YRhGe3 (space group I4mm) by PET-MAD-S 1.6 (machine-learned potential) → lowest optical phonon at the zone centre (negative if imaginary) 84.92 cm⁻¹
Ba4ZnAl (space group P4/mmm) by r²SCAN → volume 45.0 Å³/atom
MgIn2GeN4 (space group I-42m) by LDA → mean electron effective mass 0.13 m_e
Ca3Ag2Ga (space group Cmmm) by HSE06 → volume 25.6 Å³/atom
Na2Li2PtO4 (space group C2/m) by r²SCAN (remark: doubtful) → hole mass (harmonic mean over directions) 2.345 m_e
Bi2O2Se (space group I4/mmm), +1% (100) biaxial strain by PET-OMat-S (machine-learned potential) → volume 19.3 Å³/atom; vs measured: unstrained Bi2O2Se (I4/mmm): volume 18.49 Å³/atom (diffraction)
AlWN3 (space group P21/m) by HSE06 → calculated smallest direct gap 3.160 eV
B2 CoGa (space group Pm-3m), pressurized to 6 GPa by PBEsol → density of states within about 0.2 eV of the Fermi level 0.677 states/eV per atom, mean Fermi velocity 2.740 10⁵ m/s, shear modulus (Hill average) 84.04 GPa, Young's modulus (Hill average) 224.8 GPa, elastic constant C11 283.0 GPa, elastic constant C12 203.5 GPa
TiMnRhSn (space group F-43m), at the lattice parameters of TiMnCoSn by MACE-MPA-0 (machine-learned potential) (remark: without LO-TO splitting) → highest zone-center phonon frequency 253 cm-1
ordered Cd0.5Zn0.5PbSb2 (space group I-4) by PBEsol → density of states within about 0.2 eV of the Fermi level 0.138 states/eV per atom
RbAu2PTe4 (space group I222) by HSE06 → calculated band gap 1.31 eV
Pb4CdSe2Te3 (space group R3m) by GFN1-xTB (tight binding) (remark: without LO-TO splitting) → highest zone-center phonon frequency 179 cm-1
Ti2CoPb (space group F-43m) by HSE06 (remark: doubtful) → net magnetic moment 0.75 μB/atom
MgTiPdIn (space group P4mm) by r²SCAN → density of states within about 0.2 eV of the Fermi level 0.708 states/eV per atom, Drude plasma energy (mean over directions) 4.058 eV, Drude plasma energy (in the basal plane) 3.732 eV, Drude plasma energy (along c) 4.641 eV, resistivity times mean free path, ρλ (mean over directions) 13.95 10⁻¹⁶ Ω m², resistivity times mean free path, ρλ (in the basal plane) 16.96 10⁻¹⁶ Ω m²
Pd7Au (space group Fm-3m) by r²SCAN → density of states within about 0.2 eV of the Fermi level 1.656 states/eV per atom
CoNiHg2 (space group P4/mmm) by r²SCAN (remark: not the ground state; without LO-TO splitting) → highest zone-center phonon frequency 178 cm-1
Mg4AgAl (space group I422) by PBEsol → formation energy -0.08 eV/atom
ordered Hf0.5Zr0.5Li (space group P4mm) by MACE-MPA-0 (machine-learned potential) → shear modulus (Hill average) 19.98 GPa, Young's modulus (Hill average) 49.95 GPa, elastic constant C11 101.9 GPa, elastic constant C12 4.07 GPa, elastic constant C13 21.92 GPa, elastic constant C33 32.24 GPa
ordered Sr0.5Ca1.5P (space group R-3m) by HISS → calculated band gap 0.00 eV
Rb2BaThTe4 (space group P2/m) by r²SCAN → formation energy -1.64 eV/atom
In3SbP3As (space group Amm2) by r²SCAN+rVV10 → formation energy -0.12 eV/atom
V3S2 (space group I4/mmm) by r²SCAN+D3(BJ) → bulk modulus 86 GPa
PdCuZnAl (space group F-43m) by PBEsol → volume 13.3 Å³/atom
SrClI (space group P4/nmm), at the lattice parameters of SrBrI by revM11 → calculated smallest direct gap 9.255 eV